First-principles data

Measurements on GeS (orthorhombic layered alpha-GeS, Pnma) find a band gap of 1.56 eV (300 K, optical absorption). GeS [P63mc] was studied in GW (G0W0@r²SCAN), where its calculated electronic band gap equals 3.1 eV.
Within r²SCAN, LaZnSi [P-6m2] is found to have a calculated electronic band gap of 0.0 eV.
Within HSE06, Rb3Cu3Sb2 [R-3m] (no spin) is found to have a calculated electronic band gap of 1.9 eV.
Within r²SCAN, NaSn2As3 [P-3m1] is found to have a calculated electronic band gap of 0.0 eV.
CuNbBr3Cl3 [R3, #146] was studied in r²SCAN+D4, where its calculated electronic band gap equals 0.9 eV.
Li8PtO6 [R-3, #148] was studied in HSE06, where its calculated electronic band gap equals 4.0 eV.
Rb2W4O13 [P6, #168] was studied in HSE06, where its calculated electronic band gap equals 3.6 eV.
Within HSE06, Mg2NCl [R-3m, #166] is found to have a calculated electronic band gap of 3.7 eV.
Tl4PbO3 [R-3m, #166] was studied in optB86b-vdW, where its calculated electronic band gap equals 0.2 eV.
Within DD-RSH-CAM with spin-orbit coupling, In(SH)S [Pmn2_1, #31] is found to have a calculated electronic band gap of 2.2 eV.
Within DD-RSH-CAM with spin-orbit coupling, NaZnP [P4/nmm] is found to have a calculated electronic band gap of 2.2 eV.
In the lab, LuVO4 (I41/amd) shows a band gap of 3.8 eV (single crystal). Within r²SCAN+rVV10, zircon-type LuVO4 is found to have a calculated electronic band gap of 3.3 eV.